When boron nitride (Fmm2) ([100]–[010] shear strain: +4.5%) is calculated with DFT (r2SCAN), the computed band gap is 3.93 eV. Experiment gives unstrained BN (phase not stated) a band gap of 5.9 eV (298 K).
When Ca2NiN2 (C2/m) (uniaxial strain ε = -1% along [010]) is calculated with DFT (r2SCAN), the mean atomic volume is 15.0 Å³ per atom. Experiment gives unstrained Ca2NiN2 (I4/mmm) a volume of 15.56 Å³/atom (297 K, diffraction).
When CrNi6Si (P4/mmm) is calculated with AM05, the N(E) within ~0.2 eV of E_F is 0.952 states/eV per atom, the spin polarization ratio near the Fermi energy is 62.80 % and the maximum spin magnetic moment on a single atom is 1.664 μ_B.
We ran rSCAN on alpha-divanadium pentoxide (Pmmn) ([001]–[010] shear strain: +4.5%) and found that its hole effective mass (harmonic mean over directions) is 2.513 m0.
When AuPt2CoGe2 (P-6m2) is calculated with DFT-PBEsol, the theoretical density is 14.85 g cm⁻³, the average nearest-neighbor distance is 2.543 Å, the cell length a is 4.290 Å, the c is 5.552 Å and the mean distance between the gold site and the 3 closest atoms is 2.477 Å.
We ran SCAN+rVV10 on TaAgCu4 (F-43m) and found that its mean atomic volume is 12.8 Å³ per atom.
We ran vdW-DF-cx on MnP2Se2 (P-3m1) and found that its net spin moment is 0.44 μ_B/atom.
We ran hybrid DFT (HSE06) on BaZnGe2O6 (R-3) and found that its bulk modulus K is 113 GPa.
When SrCaIrAuIn4 (P1) (+2% biaxial strain in the (001) plane) is calculated with DFT (r2SCAN), the cell length a is 5.982 Å, the length of lattice vector b is 8.804 Å, the c is 8.973 Å, the theoretical density is 8.300 g cm⁻³, the average nearest-neighbor distance is 2.854 Å and the minimum first-shell distance around Sr is 3.100 Å.
When KVN2 (Fd-3m) is calculated with SG4 (remark: without LO-TO splitting), the highest Γ-point phonon frequency is 1085 1/cm.
When Ta8Co (I4/mmm) ((001) in-plane biaxial strain of -2%) is calculated with hybrid DFT (HSE06), the N(E) within ~0.2 eV of E_F is 0.628 states/eV per atom, the ΔE vs. the undeformed cell is 13.35 meV per atom and the average in-plane stress (σ_xx + σ_yy)/2 (tensile > 0) is -6.809 GPa.
We ran PET-OMat-S (machine-learned potential) on ordered Si0.125Ge0.875 (P-4m2) and found that its C44 is 55.53 GPa, its Poisson's ratio (Voigt–Reuss–Hill average) is 0.195, its Vickers hardness H_V from an empirical formula is 6.780 GPa, its polycrystalline P-wave velocity is 4.992 km/s, its polycrystalline transverse sound velocity is 3.073 km/s and its Debye temperature derived from elastic moduli is 352.8 K.
We ran DFT (r2SCAN) on ordered Cd0.5Zn0.5Se0.5Te0.5 (Pmm2) and found that its mean atomic volume is 28.5 Å³ per atom.
When La2PtBi2 (P63/mmc) is calculated with SevenNet-l3i5 (machine-learned potential), the Voigt–Reuss–Hill shear modulus is 16.61 GPa, the Hill-averaged Young's modulus is 45.98 GPa, the C11 is 102.9 GPa, the C12 is 82.64 GPa, the C13 is 50.14 GPa and the C33 is 65.44 GPa.
We ran DFT (r2SCAN) on magnesium hexafluorostannate (P312) and found that its bulk modulus K is 56 GPa.
We ran DFT (r2SCAN) on ScHfP2 (R-3m) and found that its mean atomic volume is 18.2 Å³ per atom.
When In2TiF6 (P-3m1) is calculated with PET-MAD-S 1.6 (machine-learned potential) (remark: doubtful: the cell is unstable against strain in DFT), the bulk modulus K is 40 GPa.
We ran DFT-PBEsol on Ta4AlGa (Cmmm) and found that its ΔH_f is -0.12 eV atom⁻¹.
We ran DFT (LDA) on ordered Sn0.2Ge0.8Se0.6Te0.4 (I4mm) ((110) in-plane biaxial strain of +2%) and found that its computed band gap is 0.38 eV.
When PbZnTe2 (R-3m) (P = 1 GPa) is calculated with DFT (r2SCAN), the relative change in volume ΔV/V_0 is -1.877 %.
When Cu2HfSSe2 (C2/m) is calculated with DFT-PBEsol, the conduction-band effective mass is 1.01 m0.
When Pb2SnMgTe4 (R-3m) is calculated with SevenNet-0 (machine-learned potential), the Voigt–Reuss–Hill shear modulus is 20.55 GPa, the Hill-averaged Young's modulus is 52.63 GPa, the C11 is 61.46 GPa, the C12 is 21.69 GPa, the C13 is 33.07 GPa and the C33 is 62.95 GPa.
When Sc3Sb2Se (Immm) is calculated with hybrid DFT (HSE06), the N(E) within ~0.2 eV of E_F is 0.283 states/eV per atom, the Voigt–Reuss–Hill shear modulus is 46.88 GPa, the Hill-averaged Young's modulus is 116.8 GPa, the Poisson's ratio (Voigt–Reuss–Hill average) is 0.246, the polycrystalline P-wave velocity is 5.083 km/s and the polycrystalline transverse sound velocity is 2.952 km/s.
We ran DFT-PBEsol on trisodium hexafluorochromate (P-31c) and found that its lowest zone-centre optic mode frequency (negative when imaginary) is 64.80 1/cm.